Calculated properties

| compound | symmetry | system | theory | volume per atom [Å³/atom] | observed |
|---|---|---|---|---|---|
| simple cubic Si | - | - | PET-OMat-S (machine-learned potential) | 16.1 | Si (Fd-3m): volume 20.02 Å³/atom (diffraction) |
| HfTiC | R3m | biaxially strained by +0.5% in the (0001) plane | DFT (PBE) | 14.9 | - |
| TiTa3C4 | P3m1 | - | PET-OMat-S (machine-learned potential) | 13.9 | - |
| Hf2CN | R-3m | - | DFT (PBEsol) | 11.9 | - |
| ScMnNi2P2 | Pmn2_1 | biaxially strained by +2% in the (001) plane | SevenNet-0 (machine-learned potential) | 13.0 | - |
| CuP2BiSe6 | P-31c | +1.5% uniaxial strain along [11-20] | MACE-MPA-0+D3(BJ) (machine-learned potential) | 24.4 | unstrained CuP2BiSe6 (P-31c): volume 24.57 Å³/atom (293 K, diffraction) |
| CoPtNi6Si8 | Pm | - | PET-OMat-S (machine-learned potential) | 12.5 | - |
| InBN2 | P-6m2 | - | DFT-LDA | 14.1 | - |
| GeSi3O8 | P321 | -2% biaxial strain in the (0001) plane | MACE-MPA-0+D3(BJ) (machine-learned potential) | 15.7 | - |
| Sb2SiWO8 | Pm | - | rev-vdW-DF2 | 15.6 | - |
| Fe7NiB4 | Amm2 | under 10 GPa pressure | PET-OMat-S (machine-learned potential) | 8.6 | - |
| Fe5Co3 | Cmmm | +1.5% biaxial strain in the (001) plane | DFT (PBE) | 11.7 | - |
| Pb2SSe | R-3m | at 2 GPa | DFT (PBEsol) | 26.1 | - |
| PtNiSi | F-43m | - | DFT-LDA | 13.9 | - |
| ScZnTlC2 | P-4m2 | under 10 GPa pressure | PET-OMAD-S (machine-learned potential) | 14.6 | - |
| Ag3CuI4 | P-43m | biaxially strained by +0.8% in the (110) plane | GFN1-xTB (tight binding) | 34.5 | - |